DFT results

crystal  space group  case  theory  result  experimental value
chalcopyrite CdSiAs2  -  +1.5% shear strain between [110] and [001]  HSE06  computed smallest direct gap 1.408 eV; energy relative to the unstrained cell 0.813 meV/atom; shear stress 0.724 GPa  unstrained CdSiAs2 (chalcopyrite, I-42d): band gap 1.55 eV (298 K, direct)
KNaCdTe2  I-4m2  on the lattice of KNaHgTe2  HSE06  computed smallest direct gap 1.756 eV  -
SrCaAsI  R3m  -  HSE12s  computed smallest direct gap 2.459 eV  -
LuSb2O4Cl  P4/mmm  +1.6% biaxial strain in the (100) plane  HSE06  computed smallest direct gap 2.519 eV  -
NaAg2AlF6  R-3  -  r2SCAN+rVV10  computed smallest direct gap 3.107 eV  -
K2HfCl2I4  C2/m  +2.4% uniaxial strain along [001]  evGW@r2SCAN  computed smallest direct gap 5.090 eV  -
GaBNAs  P-6m2  -0.5% biaxial strain in the (0001) plane  HSE06+D3(BJ)  computed smallest direct gap 0.612 eV  -
Cd6SeTe5  Pmm2  -  r2SCAN0  computed smallest direct gap 2.288 eV  -
ICl  P21/c  -  rVV10  computed smallest direct gap 1.446 eV  -
Na5AuO2Te  P4/mmm  -  HSE06  computed smallest direct gap 2.509 eV  -
ZnGeO3  Amm2  +2.4% uniaxial strain along [010], other dimensions held  AK13  computed smallest direct gap 2.637 eV  -
Mg2CuGaSe4  I-42m  +1.6% uniaxial strain along [110]  HISS+SOC  computed smallest direct gap 2.582 eV  -
Cd2Hg3Zn3Te8  P3m1  -  r2SCAN+rVV10  computed smallest direct gap 0.389 eV  -
c-Hf3N4  -  -3% uniaxial strain along [110]  HISS  computed smallest direct gap 2.365 eV; energy relative to the unstrained cell 11.64 meV/atom; uniaxial stress, positive in tension -12.31 GPa  unstrained Hf3N4 (I-43d): band gap 1.8 eV (at an unstated temperature, by x-ray absorption and emission)
LuAuO2  R-3m  -  PBEsol+U  computed smallest direct gap 2.597 eV  -
GeSi2  Imma  +1% uniaxial strain along [010]  r2SCAN0  computed smallest direct gap 2.279 eV  -
B3NP2  Imm2  +3.6% uniaxial strain along [001]  v2-sregTM  computed smallest direct gap 1.252 eV  -
GaAl3N4  C2/m  -3% biaxial strain in the (001) plane  WC  computed smallest direct gap 3.936 eV  Al0.75Ga0.25N (alloy, wurtzite, P63mc): band gap 5.25 eV (film, 300 K, deep-UV photoluminescence)
GaAl4Sb5  I-4  -  HSE06  computed smallest direct gap 1.891 eV  Al0.8Ga0.2Sb (alloy, F-43m): band gap 1.49 eV (300 K, cast ingot, p-type 8.6e17 to 2.8e18 cm-3, optical)
Mg2HgBe2S5  I-4m2  at 1.5 GPa  HSEsol  computed smallest direct gap 3.069 eV  -
Mg2Cd3Se3Te2  R3m  -  HSE06  computed smallest direct gap 1.244 eV  -
InAl3P3Bi  P3m1  at 3 GPa  HSE06  computed smallest direct gap 0.369 eV  -
KAu  P-6m2  -  HSE06  computed smallest direct gap 2.700 eV  -
GaAl4N5  Immm  +1.5% uniaxial strain along [010]  r²SCAN  computed smallest direct gap 4.254 eV  -
AuCuInGaTe4  I-4  -  r²SCAN  computed smallest direct gap 0.172 eV  -
WN2  P-6m2  -  HSE06  computed smallest direct gap 1.996 eV  -
orthorhombic CsPbBr3  Pnma  +2.4% uniaxial strain along [100]  HLE16  computed smallest direct gap 4.139 eV  -
RbYSe2  R-3m  on the lattice of RbScSe2  HSE06  computed smallest direct gap 3.307 eV  -
InPO2S2  P1  -  EV93  computed smallest direct gap 3.194 eV  -
Y2ZnSnN4  Pm  -  HSE06  computed smallest direct gap 1.199 eV  -
Hf2GeTiO8  Cmm2  -  HSE06  computed smallest direct gap 3.793 eV  -
Zn3S2Te  I-4m2  -  HSE06  computed smallest direct gap 2.190 eV  -